Calculated properties

According to HSE06, Na2MnS2 in Ibam (on the lattice of Na2CoS2) (remark: doubtful: it relaxed to a cell whose proportions differ from the given one's by over 8%) has a calculated band gap of 2.70 eV. At the PET-OMat-S+D3(BJ) (machine-learned potential) level, C8H6Se2 in P2_1/c (at p = 6 GPa) (remark: without LO-TO splitting) shows a highest zone-center phonon of 3217 cm⁻¹. According to rVV10, PSb2Te4 in R-3m has a formation energy of 0.06 eV per atom. According to PBEsol, InAl3As3P in Amm2 (+1.5% shear strain between [100] and [001]) has a median energy of the optical transitions of 4.122 eV, an energy relative to the unstrained cell of 0.775 meV/atom and a shear stress of 0.706 GPa. At the HISS level, Y3Li4Ge4 in Immm shows a calculated band gap of 0.00 eV. At the MEAM (force field) level, Pt2Al3 in P-3m1 (+0.75% [0001]/[1-100] shear strain) shows an energy relative to the unstrained cell of 0.011 meV/atom and a shear stress of 0.031 GPa. According to HSE06, ordered Mg0.4Cd0.4Zn0.2O in Cm has a calculated band gap of 2.38 eV. According to GW (G0W0 from HSE06), Ba4Zn2PNAs2 in Pm (-1% biaxial strain in the (001) plane) (remark: doubtful: the step to a band edge, which was taken from another method's bands, may not hold here) has a calculated band gap of 1.22 eV. According to PBEsol, Sc4RuRh in I422 (at 4 GPa) has a calculated band gap of 0.00 eV. At the HSE06 level, Cs2AuBi in Cmcm (under biaxial strain of -1.5% in the (100) plane) shows a calculated band gap of 1.39 eV. According to r²SCAN+rVV10, Pb6S2SeTe3 in Pmmm has a calculated smallest direct gap of 0.228 eV. According to HISS, Ba3HfZr2P6 in C2/m has a density of states within about 0.4 eV of the Fermi level of 0.073 states/eV per atom. According to vdW-DF2, SnTiSSe3 in Pm has a density of states within about 0.2 eV of the Fermi level of 0.296 states/eV per atom. According to HSE06, sodium octafluorotantalate in C2/c (at p = 8 GPa) has a calculated band gap of 6.82 eV. According to r²SCANh, RbKS5 in Cm (at the lattice parameters of RbKSe5) has a calculated band gap of 2.10 eV. According to HSE03, HfMn2Zn3 in P4/mmm has a density of states within about 0.4 eV of the Fermi level of 0.420 states/eV per atom and a largest spin moment on one atom of 4.410 μB. At the N12 level, Hf2FeIr3 in Cmmm shows a volume of 15.3 Å³ per atom. At the rev-vdW-DF2 level, In2TeSe in P3m1 shows a volume of 32.9 Å³ per atom. At the MACE-MPA-0 (machine-learned potential) level, Ti2HfIr2CoAl2 in P-4m2 shows a lowest optical phonon at the zone centre (negative if imaginary) of 54.31 cm⁻¹. According to r²SCAN, TiCoSi in Pnma has a lattice constant a of 6.099 Å, a lattice constant b of 3.693 Å, a lattice constant c of 6.821 Å, a density of 5.831 g/cm³, a mean distance to the nearest neighbour of 2.380 Å and a shortest distance from Si to its first shell of neighbours of 2.268 Å. In experiments on it, a = 6.1 Å (powder, Guinier X-ray diffraction, on the paper's own axes). According to PBEsol, ordered Mg0.6Hg0.2Zn0.2S in R3m (under biaxial strain of +1% in the (11-20) plane) has a volume of 22.7 Å³ per atom. According to HLE17, GaSiO3 in P-31m has a hole mass (harmonic mean over directions) of 0.660 m_e. At the DD-r²SCANH level, thiophosphoryl fluoride in Pmn2_1 (at p = 8 GPa) shows a calculated band gap of 8.23 eV. According to r²SCAN, ordered Cd2Sn0.5Si0.5O4 in P2/m has a formation energy of -1.70 eV per atom.